Calculated properties

Crystal & Symmetry & Method & Atomic volume [Å³ per atom] & observed \\
\hline
Ba2Sr2Sb2O & I4/mmm & r²SCAN+rVV10 & 33 & - \\
intermetallic Ti2Cu3Al & No. 194 & r2SCAN meta-GGA & 14 & - \\
strontium ruthenium rhodium germanide Sr2RuRhGe2 & No. 115 & r2SCAN meta-GGA & 23 & - \\
intermetallic Fe2Ni8Pd & No. 12 & r2SCAN meta-GGA & 11 & - \\
Nb2AlB6 & P6/mmm & r2SCAN meta-GGA & 9 & - \\
ordered Au3In0.5Al1.5 & No. 11 & r2SCAN meta-GGA & 18 & - \\
intermetallic Fe5Zn2Ga & No. 139 & r2SCAN meta-GGA & 12 & - \\
NaBi(SeO4)2 & No. 12 & r2SCAN meta-GGA & 16 & - \\
C5H7N3O3 & No. 14 & r²SCAN+rVV10 & 9 & volume = 9.51 Å³/atom (120 K, diffraction) \\
silver indium antimonide Ag15In4Sb & No. 123 & r2SCAN meta-GGA & 19 & - \\
C8H10K2O10 & No. 14 & r²SCAN+rVV10 & 10 & - \\
gold gallium selenide AuGaSe2 & No. 5 & r²SCAN+rVV10 & 25 & - \\